Calculated properties

With r2SCAN, we obtain for Sc2AuZn3 (Fmmm) a ratio of absorption cross-section to particle volume for a small sphere suspended in water at wavelengths of 400 to 700 nm of 23 μm²/μm³ and a ratio of absorption cross-section to particle volume for a small sphere suspended in water at wavelengths of 700 to 1350 nm of 6.2 μm²/μm³.
With r2SCAN, we obtain for Fe3Si (Pm-3m) an imaginary part of the interband dielectric function at 0.5 eV of 40, an imaginary part of the interband dielectric function at 0.75 eV of 31, an imaginary part of the interband dielectric function at 1 eV of 22, an imaginary part of the interband dielectric function at 1.25 eV of 23, an imaginary part of the interband dielectric function at 1.5 eV of 25 and an imaginary part of the interband dielectric function at 2 eV of 30.
Calculations on YNi2B2C (I4/mmm) with r2SCAN yield a plasma frequency of 4.72 eV, a Fermi-surface rms average of v_F of 3.97 ×10⁵ m/s, a ρ_0λ product of 9.99 ×10⁻¹⁶ Ω m², a minimum plasma frequency of 4.31 eV, a Drude plasma energy (maximum over directions) of 4.92 eV and an electrical resistivity times electron mean free path (ρ·λ) for transport along the best axis of 9.29 ×10⁻¹⁶ Ω m². Experimentally, it has a plasma energy of 4.25 eV (reflectance and EELS).
With r2SCAN, we obtain for HoAu4 (I4/m) a real part of the dielectric function at 633 nm of -6.2 and an ε_2 at 633 nm of 20.
With r2SCAN, we obtain for PbBiCu4FeS6 (Pmc21) a Pugh's ductility index (B/G) of 2.42, a longitudinal elastic wave velocity (v_l) of 4.16 km/s, a transverse sound velocity of 2.15 km/s, an average sound speed v_avg of 2.40 km/s, a Debye temperature θ_D of 267 K and a minimum lattice thermal conductivity of 0.65 W/(m·K).
With r2SCAN, we obtain for La2Si (Pnma) an average volume of lanthanum atoms by Bader partitioning of 27.8 Å^3 and an average volume of silicon atoms by Bader partitioning of 35.2 Å^3.
Calculations on C18H16CuNa2O16 (P-1) with r²SCAN+rVV10 yield a shear modulus of 12.8 GPa, a Young's modulus of elasticity of 33.6 GPa, a Poisson ratio of 0.31, a density ρ of 2.03 g/cm^3, a K of 24.2 GPa and a universal anisotropy factor A_U of 5.1.
Calculations on ordered Hf0.5Zr0.5RhSb (Pm) with r2SCAN yield an E_f of -1.10 eV atom⁻¹.
With r2SCAN, we obtain for Th7Ir3 (P63mc) a shortest Th–Ir distance of 2.88 Å.
Calculations on Ba2Pt6GaP (R-3m) with r2SCAN yield a reflectivity at 450 nm of 49 %, a reflectivity at 550 nm of 51 %, a reflectivity at 633 nm of 48 % and a reflectivity at 650 nm of 48 %.
With r²SCAN+U shifted to the HSE06 gap, we obtain for PbMnPuO5 (C2/c) a computed optical absorption onset relative to E_g of 0.10 eV, a lowest photon energy with direct absorption coefficient α_dir ≥ 10 μm⁻¹ of 2.01 eV, a direct absorption coefficient at 589 nm of 18 per μm and a theoretical maximum power conversion efficiency of a 0.5 μm thick solar cell from direct absorption of 26.7 %.
With r2SCAN, we obtain for WRe3Be8 (P3m1) a colour parameter L* of 80, an a* coordinate in CIELAB color space of -2, a CIE b* of 5 and a CIELAB chroma C* of 6.
Calculations on La8SbAs3Te4 (R-3m) with r²SCAN+rVV10 yield an imaginary part of the interband dielectric function at 0.5 eV of 12, an imaginary part of the interband dielectric function at 0.75 eV of 6.3, an imaginary part of the interband dielectric function at 1 eV of 2.8, an imaginary part of the interband dielectric function at 1.25 eV of 1.3, an imaginary part of the interband dielectric function at 1.5 eV of 0.91 and an imaginary part of the interband dielectric function at 2 eV of 2.7.
Calculations on NdCo4B (P6/mmm) with r2SCAN yield an imaginary part of the interband dielectric function at 0.5 eV of 85, an imaginary part of the interband dielectric function at 0.75 eV of 57, an imaginary part of the interband dielectric function at 1 eV of 44, an imaginary part of the interband dielectric function at 1.25 eV of 33, an imaginary part of the interband dielectric function at 1.5 eV of 31 and an imaginary part of the interband dielectric function at 2 eV of 23.
With r2SCAN, we obtain for Mg8Pt2Si (Immm) an imaginary part of the interband dielectric function at 3 eV of 12 and an imaginary part of the interband dielectric function at 5 eV of 4.1.
With r2SCAN, we obtain for Ir3Pt (R-3m) a ratio of absorption cross-section to particle volume for a small sphere suspended in water at wavelengths of 400 to 700 nm of 7.6 μm²/μm³ and a ratio of absorption cross-section to particle volume for a small sphere suspended in water at wavelengths of 700 to 1350 nm of 1.6 μm²/μm³.
Calculations on Sr3Ca2Ga2 (C2/m) with r2SCAN yield a shortest Ca–Ga distance of 3.07 Å and a shortest Sr–Ga distance of 3.33 Å.
Calculations on Y3AuGa3 (C2/m) with r2SCAN yield a colour parameter L* of 74, an a* coordinate in CIELAB color space of 0.00, a CIE b* of 7 and a CIELAB chroma C* of 7.
Calculations on Cs3TlW2S8 (P-3m1) with HSE06 yield a computed smallest valence-to-conduction band separation at the same k-point of 2.73 eV, a computed E_g (with SOC) of 2.43 eV and a computed smallest direct gap including spin–orbit coupling (SOC) of 2.45 eV.
Calculations on Mg2Al4Si5O18 (Cccm) with r2SCAN yield an average volume of magnesium atoms by Bader partitioning of 4.8 Å^3, an average volume of aluminum atoms by Bader partitioning of 3.5 Å^3, an average volume of silicon atoms by Bader partitioning of 2.7 Å^3 and an average volume of oxygen atoms by Bader partitioning of 17.5 Å^3.
Calculations on Tl4Ho3PuS8 (R-3m) with r²SCAN+rVV10 yield a size of the spin moment μ_S per plutonium atom with spin-orbit interaction, neglecting 4f moments of 4.52 μ_B.
With r²SCAN+U, we obtain for PbIn2NpCl8 (P2/m) a number of electrons in occupied 6d states per Np atom of 2.1, a number of electrons in occupied 5f states per Np atom of 3.8, a mean energy of the filled neptunium 5f states measured from the valence band edge of -2.00 eV, a number of electrons in occupied 3p states per Cl atom of 5.4 and a mean energy of the filled chlorine 3p states measured from the valence band edge of -2.82 eV.
Calculations on Cs4CeTh3S8 (R-3m) with r²SCAN+rVV10 yield a shortest Th–S distance of 2.84 Å, a shortest Ce–S distance of 2.90 Å and a shortest Cs–S distance of 3.43 Å.
Calculations on Ca6RhBi2 (P-62m) with r²SCAN+rVV10 yield a magnitude of the spin contribution to the rhodium magnetic moment in the presence of SOC of 0.19 μ_B and a total spin magnetic moment with spin-orbit coupling of 1.57 μB per formula unit.
Calculations on CaLaAl2 (Amm2) with r2SCAN yield a resistivity × MFP, worst axis of 28.3 ×10⁻¹⁶ Ω m².
Calculations on TiV5Au2 (P-4m2) with r2SCAN yield an imaginary part of the interband dielectric function at 3 eV of 16 and an imaginary part of the interband dielectric function at 5 eV of 7.2.
With r2SCAN, we obtain for Ti6SnBi (Amm2) a resistivity × MFP, worst axis of 39.2 ×10⁻¹⁶ Ω m².
With r2SCAN, we obtain for the 193Ir Mössbauer effect in LaIrGeO (P4/nmm) an Ir Mössbauer shift δ (w.r.t. Ir metal) of -0.41 mm/s.
With r2SCAN, we obtain for FePt8Cu2 (C2/m) a net magnetic moment μ of 0.00 μB/atom.
With r²SCAN+rVV10 shifted to the HSE06 gap, we obtain for Ba2MgGa2As4 (C2/m) a RI at 589 nm (3° from the c axis) of 3.75, a n (E ∥ b, λ = 589 nm) of 3.75 and an index of refraction at 589 nm approximately perpendicular to the bc-plane of 4.19.
Calculations on Na4AgPu3S8 (R-3m) with r2SCAN yield a shortest Pu–S distance of 2.72 Å, a shortest Ag–S distance of 2.81 Å and a shortest Na–S distance of 2.87 Å.
Calculations on Y2PdSi3 (P6/mmm) with r2SCAN yield an average volume of yttrium atoms by Bader partitioning of 15.5 Å^3, an average volume of palladium atoms by Bader partitioning of 23.8 Å^3 and an average volume of silicon atoms by Bader partitioning of 20.6 Å^3.